Computed values

According to r²SCAN+rVV10, Pd2Se3 [Cmcm] has a volume per atom of 23 Å³/atom.
According to r²SCAN+rVV10, SiTe [Cmc21] has a volume per atom of 29 Å³/atom.
According to r2SCAN, SrCu2As2 [I4/mmm] has a volume per atom of 19 Å³/atom.
According to r2SCAN, NiFeS4 [P21/c] has a volume per atom of 14 Å³/atom.
At the r²SCAN+rVV10 level, ScRhTe [F-43m] shows a volume per atom of 20 Å³/atom.
According to HSE06, NaCrSi2O6 pyroxene has a volume per atom of 11 Å³/atom. In the lab, NaCrSi2O6 (C2/c) shows a volume of 10.47 Å³/atom (diffraction).
At the r2SCAN level, Y3CuSi2 [Pnma] shows a volume per atom of 22 Å³/atom.
At the r2SCAN level, YAg3Te3 [R-3] shows a volume per atom of 28 Å³/atom.